With WC, we obtain for the (110) CrCaO₄ surface in I4₁/amd, #141 (10.4 Å film) (remark: doubtful) an electron affinity (EA) of 5.04 eV.
With DFT (LDA), we obtain for Mn₂ScS₃ in Immm, #71 (remark: doubtful: it includes the strain energy of another functional's geometry) a formation energy per atom of -1.11 eV atom⁻¹.
With HSE06@PBE, we obtain for the (100) tetragonal ZrOS surface (5.4 Å film) an ionization energy of 6.20 eV.
Calculations on a (0001) surface slab of SnFe₃ (about 8 Å thick, with Re for the outermost Sn) with DFT-PBEsol (remark: doubtful) yield a total magnetic moment per atom of 1.28 Bohr magnetons per atom.
Calculations on a (111) film of Ni3Fe (about 8 Å thick) with DFT-PBEsol (remark: doubtful) yield a spin polarization P close to the Fermi level of -69.21 %.
With DFT-PBEsol, we obtain for the (101̄0) ZrN surface in P6₃/mmc, #194 (11.1 Å film) a density of electronic states g(E) within roughly 0.2 eV on either side of the Fermi level of 0.389 states/eV per atom.
With PW91, we obtain for a neutral In-on-Au antisite (In_Au) in InCuAu₂ in P4/mmm, #123 (under +1% of biaxial strain in the (001) plane, 32-atom cell) a density of electronic states g(E) within roughly 0.4 eV on either side of the Fermi level of 0.295 states/eV per atom.
Calculations on Rb₂S in Pnma, #62 with PBE+D3 yield a theoretical E_g of 2.19 eV.
With DFT-PBEsol, we obtain for the (100) Ga surface in Cmce, #64 (9.1 Å film) an E_vac − E_F of 4.45 eV. When Ga (Cmce) is measured, the work function is 4.1 eV.
Calculations on the (111) surface of Fe3Ge in Pm-3m (10.5 Å film) with DFT-PBE yield a total magnetic moment per atom of 1.67 Bohr magnetons per atom.
With DFT-PBE, we obtain for ZrHfS₃Te in Cm, #8 (remark: doubtful: it includes the strain energy of another functional's geometry) a formation energy per atom of -1.37 eV atom⁻¹.
With DFT-PBEsol, we obtain for a (110)-oriented surface of altaite (PbTe) (9.1 Å film) an ionization energy of 4.73 eV. As measured, PbTe (Fm-3m) has an ionisation energy of 5 eV (photoemission threshold).
Calculations on AlFeLa₂O₆ in R3̄, #148 with DFT-r2SCAN (remark: not the ground state) yield a total magnetic moment per atom of 0.50 Bohr magnetons per atom.
Calculations on Li3Ga2AlO6 in C2/m with DFT-PBEsol yield a cell parameter a of 4.987 Å, a cell parameter along the b axis of 8.638 Å, a lattice parameter c of 5.064 Å, a mass density of 4.566 g/cm3, an average distance from each atom to its closest neighbor of 1.985 Å and a lattice angle β of the conventional cell of 109.2 degrees.
With DFT-r2SCAN, we obtain for SnZn₂GeN₄ in Pc, #7 a theoretical widest band gap in the vicinity of the Fermi level of 1.118 eV and a theoretical electronic gap between occupied and empty levels of 1.118 eV.
Calculations on Pt₃NiSi₄ in Pm, #6 with r2SCAN+rVV10 (remark: doubtful: it includes the strain energy of another functional's geometry) yield a formation energy per atom of -0.65 eV atom⁻¹.
Calculations on ZnHgTe₂ in R3m, #160 with r2SCAN+D4 yield a theoretical E_g of 0.37 eV.
Calculations on the (001) Ni₃LiNa₂O₆ surface in P1̄, #2 (12.4 Å film) with DFT-PBEsol yield a total magnetic moment per atom of 0.25 Bohr magnetons per atom.
With PET-MAD-S 1.6 (machine-learned potential), we obtain for SnMg₄GeSi₂N₈ in P1, #1 a mean atomic volume of 11.7 A^3/atom.
With DFT-PBEsol, we obtain for the (112̄0) VSe surface in P6₃/mmc, #194 (7.3 Å film) (remark: not the ground state) an E_surf of 0.82 J m⁻².
With PBEsol+D3(BJ), we obtain for neutral interstitial Ga (Gaᵢ) in Ga₄TeSe₂S in P3m1, #156 (32-atom cell) a theoretical widest band gap in the vicinity of the Fermi level of 0.356 eV and a theoretical electronic gap between occupied and empty levels of 0.000 eV.
Calculations on Ni₂PtCoSi₄ in P2₁/m, #11 with optB86b-vdW yield a density of electronic states g(E) within roughly 0.4 eV on either side of the Fermi level of 0.289 states/eV per atom.
Calculations on a neutral vacant Hf site (Va_Hf) (site 1 of 2) in Hf₂GeSiO₈ in I4̄, #82 (24-atom cell) with vdW-DF-cx yield a net magnetic moment of the simulation cell (spin only) of 4 Bohr magnetons and a maximum spin magnetic moment on a single atom of 0.744 Bohr magnetons.
With PET-MAD-S 1.6 (machine-learned potential), we obtain for fluorite-type MgF₂ in Fm3̄m, #225 a mean atomic volume of 9.9 A^3/atom. Experimentally, MgF2 (P42/mnm) has a volume of 10.88 Å³/atom (diffraction).
With DFT-r2SCAN, we obtain for TlBS₃ in P2₁/c, #14 a cell parameter a of 6.945 Å, a cell parameter along the b axis of 11.91 Å, a lattice parameter c of 5.791 Å, a mass density of 4.706 g/cm3, an average distance from each atom to its closest neighbor of 2.169 Å and a lattice angle β of the conventional cell of 113.5 degrees. Experiment gives it a = 6.874, b = 11.739, c = 5.775 Å (X-ray diffraction, on the paper's own axes).
Calculations on TiGeSi in C2/c with DFT-PBEsol yield a cell parameter a of 4.874 Å, a cell parameter along the b axis of 8.356 Å, a lattice parameter c of 4.947 Å, a mass density of 5.623 g/cm3, an average distance from each atom to its closest neighbor of 2.562 Å and a lattice angle β of the conventional cell of 119.4 degrees.
Calculations on Pt₃IrSi₄ in Pm, #6 with DFT-PBE yield a cell parameter a of 5.542 Å, a cell parameter along the b axis of 3.619 Å and a lattice parameter c of 6.020 Å.
Calculations on the (010) surface of In3GaP4 in Cm (10.2 Å film) with CHGNet 0.3.0 (machine-learned potential) yield an E_surf of 0.19 J m⁻².
With DFT-PBE, we obtain for the (101̄1) In₂Na surface in P6/mmm, #191 (5.5 Å film) an E_surf of 0.33 J m⁻².
With r2SCAN+D3(BJ), we obtain for SnTiHf₄S₁₂ in P1̄, #2 a mean atomic volume of 21.9 A^3/atom.
Calculations on RbKBa6 in P-6m2 with DFT-r2SCAN yield a cell parameter a of 9.246 Å, a lattice parameter c of 7.662 Å, a mass density of 2.776 g/cm3, an average distance from each atom to its closest neighbor of 4.530 Å and a mean separation ⟨d⟩ between barium and its 12 closest neighbors of 4.640 Å.
With SevenNet-0+D3(BJ) (machine-learned potential), we obtain for Sb₂Se₂Te in R3̄m, #166 a mean atomic volume of 27.8 A^3/atom. Experiment gives Sb2Se2Te (R3m) a volume of 28.79 Å³/atom (diffraction).